DFT results

* YPd4Cu2Si (R-3m, rhombohedral), +1.5% biaxial strain in the (0001) plane: DFT-LDA electronic density of states near the Fermi level (within about 0.2 eV) 0.480 states/eV per atom
* YPd2Al (P63/mmc, hexagonal): DFT (PBEsol) electronic density of states near the Fermi level (within about 0.2 eV) 0.560 states/eV per atom
* Ti2Si2WC5 (P3m1, trigonal): vdW-DF3-opt1 electronic density of states near the Fermi level (within about 0.2 eV) 0.389 states/eV per atom
* Ba3Au4In2 (C2/m, monoclinic), -1.6% uniaxial strain along [010]: OFR2 electronic density of states near the Fermi level (within about 0.2 eV) 0.631 states/eV per atom
* TiCu2Al (P63/mmc, hexagonal), +0.75% biaxial strain in the (0001) plane: DFT (PBEsol) electronic density of states near the Fermi level (within about 0.2 eV) 0.431 states/eV per atom, energy difference ΔE with respect to the unstrained lattice 1.278 meV/atom, mean in-plane stress (negative in compression) 2.345 GPa
* Ag3Sn (P63/mmc, hexagonal): AM05 electronic density of states near the Fermi level (within about 0.2 eV) 0.273 states/eV per atom
* AgPd2Sn4 (R-3m, rhombohedral), on the lattice of AgCu2Sn4: r2SCAN meta-GGA (remark: doubtful) electronic density of states near the Fermi level (within about 0.2 eV) 0.330 states/eV per atom
* L10 CoPt (P4/mmm, tetragonal), +1% uniaxial strain along [001], other dimensions held: optB88-vdW electronic density of states near the Fermi level (within about 0.2 eV) 1.142 states/eV per atom, average Fermi velocity 3.666 10⁵ m/s, spin polarization around the Fermi energy -65.27 %, maximum local spin moment 1.830 Bohr magnetons, energy difference ΔE with respect to the unstrained lattice 1.149 meV/atom, longitudinal stress in uniaxial tension (+) or compression (−) 2.959 GPa [measured: CoPt (P4/mmm): ordered moment 1.7 μB (for Co, on a powder)]